Simulation summary

With DFT (LDA), we obtain for a sheet of WMoS2Se2 (space group Cm) (1 layer) a computed lowest direct band-gap energy E_dir of 1.540 eV. Measurements on WMoS2Se2 (alloy, P63/mmc) find an optical gap of 1.74 eV (nanostructure, UV-Vis absorbance). With DFT-PBEsol, we obtain for the (010) surface of Mg2ZnO3 (space group Immm) (8.5 Å film) a computed lowest direct band-gap energy E_dir of 2.484 eV.